Computed values

compound; space group; case; measured; functional; remark; result
SnBi2P2I2; R3m; -; -; PBE+D3(BJ); -; formation energy -0.10 eV per atom
PtGe2; Pnnm; -; -; vdW-DF-cx; -; density of states within about 0.2 eV of the Fermi level 0.374 states/eV per atom
GeSi2N4; P21/m; -0.8% biaxial strain parallel to (001); -; PBEsol+D3(BJ); -; calculated smallest direct gap 3.645 eV
Sr2ZrNbO6; P4/mmm; at 6 GPa; -; r2SCAN meta-GGA; -; density of states within about 0.2 eV of the Fermi level 0.207 states/eV per atom
VSn2PtS8; -; 2D sheet, biaxial in-plane strain ε = +1.6%; -; DFT (PBEsol); -; work function 6.22 eV
Mg2SSe; Ima2; -; -; DFT (PBE); -; "density 2.661 g/cm³; mean distance to the nearest neighbour 2.501 Å; lattice constant a 8.256 Å; lattice constant b 8.262 Å; lattice constant c 11.68 Å"
baddeleyite (ZrO2); -; -; formation enthalpy = -1100.6 kJ/mol (baddeleyite); r2SCAN meta-GGA; doubtful: it includes the strain energy of another functional's geometry; formation energy -3.75 eV per atom
ZnPdO2; Pmna; -; -; DFT (PBE); without LO-TO splitting; highest zone-center phonon frequency 596 cm⁻¹
InMn2AlSn2; P4mm; spins antiparallel between neighbouring (110) planes; -; DFT (PBE); -; "density 6.846 g/cm³; mean distance to the nearest neighbour 2.742 Å"
TiS2; P-3m1; in the unit cell of SnS2; -; PBE+D3(BJ); -; "shear modulus (Hill average) 15.74 GPa; Young's modulus (Hill average) 30.96 GPa; elastic constant C11 77.21 GPa; elastic constant C12 1.92 GPa; elastic constant C13 -4.74 GPa"
cubic Rb2S; -; -; -; r2SCAN meta-GGA; -; calculated band gap 2.37 eV
BaZnOSe; Pm; +1.5% biaxial strain parallel to (001); -; DFT (PBE); -; "hole mass (harmonic mean over directions) 0.670 m_e; energy relative to the unstrained cell 1.903 meV/atom; mean in-plane stress, positive in tension 0.854 GPa"
IrRh2; P-3m1; -2.4% biaxial strain parallel to (0001); -; DFT (PBE); -; volume 13.7 Å³ per atom
In3P2As; Cm; -1% biaxial strain in the (001) plane; -; DFT (PBEsol); -; volume 26.0 Å³ per atom
Li2BiNbSe6; P4/m; at 1 GPa; -; CHGNet 0.3.0 (machine-learned potential); -; volume 26.6 Å³ per atom
NbSiC2; P63mc; -; -; SevenNet-0 (machine-learned potential); doubtful: it relaxed to a cell whose proportions differ from the given one's by over 8%; "shear modulus (Hill average) 59.03 GPa; Young's modulus (Hill average) 160.2 GPa; elastic constant C11 287.6 GPa; elastic constant C12 143.1 GPa; elastic constant C13 159.2 GPa; elastic constant C33 203.7 GPa"
hcp Cd; -; -4.5% biaxial strain parallel to (10-10); unstrained Cd (P63/mmc): volume = 21.59 Å³/atom (diffraction); CHGNet 0.3.0 (machine-learned potential); -; volume 22.4 Å³ per atom
TiCu2Al; P4/mmm; -; TiCu2Al (Fm-3m): volume = 13.66 Å³/atom (diffraction); MACE-MPA-0 (machine-learned potential); doubtful: it relaxed to a cell whose proportions differ from the given one's by over 8%; volume 14.1 Å³ per atom
MoTaSe4; P-6m2; -; -; DFT-LDA; doubtful: it includes the strain energy of another functional's geometry; formation energy -0.73 eV per atom
Bi3AlO6; R3; -; -; LDA (VWN); -; calculated band gap 2.17 eV
ScCd2SbO6; Fm-3m; -; -; MACE-MPA-0 (machine-learned potential); -; volume 13.0 Å³ per atom
GaAl3N4; P-43m; -0.8% biaxial strain in the (001) plane; -; DFT (PBEsol); without LO-TO splitting; highest zone-center phonon frequency 712 cm⁻¹
MgCd2Zn2Te5; Imm2; -1% biaxial strain parallel to (001); -; DFT (PBEsol); -; mean electron effective mass 0.09 electron masses
GaAl3O6; R3; -; -; r2SCAN meta-GGA; -; volume 8.8 Å³ per atom
TiGeSi; F222; -1% biaxial strain parallel to (001); -; MACE-MPA-0 (machine-learned potential); -; volume 14.8 Å³ per atom
TaSi5C6; P3m1; -; -; GFN1-xTB (tight binding); without LO-TO splitting; highest zone-center phonon frequency 816 cm⁻¹
Ni3Ag3Sn2; Pmm2; -; -; r2SCAN meta-GGA; doubtful: it includes the strain energy of another functional's geometry; formation energy 0.11 eV per atom
Zr3HfO8; Pmmm; -; -; SevenNet-l3i5 (machine-learned potential); -; volume 11.3 Å³ per atom
VSeTe; P-6m2; ordered, space group P-6m2, 30% unlike pairs; -; r2SCAN meta-GGA; -; "density of states within about 0.4 eV of the Fermi level 0.403 states/eV per atom; spin polarisation near the Fermi level 3.63 %; largest spin moment on one atom 1.173 μB"
TaVP2; Imm2; -; -; DFT (PBEsol); doubtful; density of states within about 0.2 eV of the Fermi level 0.207 states/eV per atom
Cs4HgNi3F12; R-3m; -; -; DFT (PBE); -; net magnetic moment 0.30 μB per atom
rutile HfO2; P42/mnm; -; -; DFT (PBE); -; lowest optical phonon at the zone centre (negative if imaginary) 95.74 cm⁻¹